Calculated properties

crystal; symmetry; functional; remark; computed band gap [eV]; experimental value
MoO3; Ama2; DFT-HSE06; -; 3.55; MoO3 (orthorhombic layered, Pnma): band gap 3.0 eV
ScHfB4; Immm; DFT-PBEsol; -; 0.00; -
Ag6GeSi2O9; P212121; DFT-HSE06; -; 1.56; -
AlPSi; P3m1, no. 156; DD-r2SCANH; -; 1.42; -
Be₃MgSe₄; I-42m, no. 121; DFT-HSE06; -; 3.51; -
Be2BPN4; I-42m; DFT-HSE06; -; 4.84; -
MgMo₆O₁₂; R-3, no. 148; DFT-HSE06; -; 1.63; -
(NF3)(CF4); P21/m; DFT-HSE06; -; 9.17; -
HfO₆Ti₂; P4₂/mnm, no. 136; DFT-HSE06; -; 3.77; -
FPbSSbSe; C2/m, no. 12; HSE06+D3; -; 1.35; -
CsILa₂Te₄Zn; I4/mcm, no. 140; DFT-r2SCAN; -; 1.22; -
GaPSZn; P3m1, no. 156; DFT-HSE06; -; 1.90; -
vysotskite (PdS); P4₂/m, no. 84; DFT-r2SCAN; -; 0.17; band gap 1.6 eV
C₂Ti; C2/c, no. 15; DFT-r2SCAN; -; 0.00; -
AlSi2C2N; R3m; evGW0; -; 3.85; -
Bi3SbSe3; P21/m; DFT-HSE06; without spin-orbit coupling; 0.69; -